{"compound": "ZrV₂CN₂", "space_group": "Imm2, #44", "method": "SOGGA", "calculated energy band gap [eV]": 0.00}
{"compound": "Mg₄SSe₂Te", "space_group": "P4̄m2, #115", "method": "LDA", "remark": "doubtful", "orientationally averaged effective hole mass (harmonic average) [m0]": 0.669}
{"compound": "molybdenum boride (Mo₃B₄)", "space_group": "Immm, #71", "method": "PBEsol", "atomic volume [Å³ per atom]": 9.5}
{"compound": "Rb3Li2I5", "space_group": "Immm", "method": "PBEsol", "polycrystalline transverse sound velocity [km s⁻¹]": 1.350, "Θ_D (elastic) [K]": 134.6}
{"compound": "BaCaSbF", "space_group": "P4/nmm", "method": "HSE06", "wavenumber of the lowest-lying optical phonon at the Brillouin zone centre (negative if imaginary) [cm-1]": 40.64}
{"compound": "calcium difluoride (CaF₂)", "space_group": "Fm3̄m, #225", "system": "[001]–[110] shear strain: +3.38%", "method": "r²SCAN", "remark": "without LO-TO splitting", "highest-frequency Γ mode without LO–TO splitting [cm-1]": 331, "measured": "unstrained CaF2 (fluorite, Fm-3m): highest zone-centre phonon = 320 cm⁻¹ (Raman spectroscopy)"}
{"compound": "Ni-Cu compound Ni₇Cu", "space_group": "Fm3̄m, #225", "method": "MACE-MPA-0 (machine-learned potential)", "atomic volume [Å³ per atom]": 11.0}
{"compound": "stannite copper cadmium tin selenide", "space_group": "I4̄2m, #121", "method": "PET-OMAD-S (machine-learned potential)", "atomic volume [Å³ per atom]": 24.0, "measured": "volume = 24.26 Å³/atom (diffraction)"}
{"compound": "titanium selenide (Ti₂Se)", "space_group": "P6₃/mmc, #194", "method": "PBEsol+DMFT", "long-time d-shell moment in the paramagnet (maximum over sites) [Bohr magnetons]": 0.102, "largest instantaneous d-shell magnetic moment [Bohr magnetons]": 1.632, "quasiparticle mass enhancement factor m*/m_b": 1.214}
{"compound": "Ag-Sc-In compound AgSc₂In", "space_group": "Pmmm, #47", "method": "MACE-MPA-0 (machine-learned potential)", "heat of formation [eV atom⁻¹]": -0.38}
{"compound": "Mg3Zn2Se2Te3", "space_group": "R3m", "system": "+3% biaxial strain in the (10-10) plane", "method": "PBEsol", "remark": "doubtful", "static dielectric constant κ": 10.0}
{"compound": "Ge₆SiC", "space_group": "P3m1, #156", "method": "r²SCAN", "unit-cell edge length a [angstrom]": 3.813, "c [angstrom]": 12.54, "ρ [g cm⁻³]": 5.003, "mean NN distance [angstrom]": 2.264}
{"compound": "Ag7Pt", "space_group": "Fm-3m", "system": "on the lattice of Rh7Pt", "method": "MS2", "near-Fermi-level density of states (DOS, window half-width ≈ 0.2 eV) [states/eV per atom]": 0.226}
{"compound": "yttrium hafnium oxide (Y₂HfO₅)", "space_group": "C2/c, #15", "method": "r²SCAN", "wavenumber of the lowest-lying optical phonon at the Brillouin zone centre (negative if imaginary) [cm-1]": 96.92, "relative permittivity ε_r (electronic contribution, averaged over directions)": 3.926, "mean long-wavelength refractive index": 1.982}
{"compound": "TaGaF6", "space_group": "Fm-3m", "method": "MS-PBEl", "heat of formation [eV atom⁻¹]": -2.72}
{"compound": "molybdenum aluminum boride (MoAlB₄)", "space_group": "P6/mmm, #191", "method": "rev-vdW-DF2", "remark": "doubtful: it includes the strain energy of another functional's geometry", "heat of formation [eV atom⁻¹]": -0.17}
{"compound": "BaSr₃SbBr₅", "space_group": "Imm2, #44", "system": "-1.6% biaxial strain parallel to (010)", "method": "r²SCAN", "remark": "without LO-TO splitting", "highest-frequency Γ mode without LO–TO splitting [cm-1]": 159}
{"compound": "niobium molybdenum telluride (NbMoTe₄)", "space_group": "P6̄m2, #187", "method": "rVV10", "near-Fermi-level density of states (DOS, window half-width ≈ 0.2 eV) [states/eV per atom]": 0.581}
{"compound": "Ba₂Ca₂As₂O", "space_group": "I4/mmm, #139", "method": "r²SCAN", "unit-cell edge length a [angstrom]": 4.711, "c [angstrom]": 17.00, "ρ [g cm⁻³]": 4.582, "mean NN distance [angstrom]": 2.735}
{"compound": "Mg2AlBiO6", "space_group": "R3", "method": "SevenNet-l3i5 (machine-learned potential)", "stiffness matrix element C44 [GPa]": 80.93, "Poisson's ratio from the Hill-averaged bulk and shear moduli": 0.278, "isotropic aggregate V_P [km s⁻¹]": 6.814, "polycrystalline transverse sound velocity [km s⁻¹]": 3.779, "Θ_D (elastic) [K]": 562.4}
{"compound": "ZrTiPt2Si2", "space_group": "P-4m2", "method": "PBEsol+SOC", "calculated energy band gap [eV]": 0.84}
{"compound": "AlSiTe₃", "space_group": "C2/m, #12", "system": "+1.5% biaxial strain parallel to (001)", "method": "r2SCAN+rVV10", "unit-cell edge length a [angstrom]": 6.958, "lattice constant b [angstrom]": 12.06, "c [angstrom]": 7.499, "ρ [g cm⁻³]": 4.856, "mean NN distance [angstrom]": 2.544, "shortest Al–neighbor distance in the first coordination shell [angstrom]": 2.851}
{"compound": "TaOBr₂I", "space_group": "C2/m, #12", "method": "rVV10", "atomic volume [Å³ per atom]": 28.0}
{"compound": "Y-Ru-Ga compound YRuGa", "space_group": "P6̄m2, #187", "method": "PBEsol", "B_0 [GPa]": 115}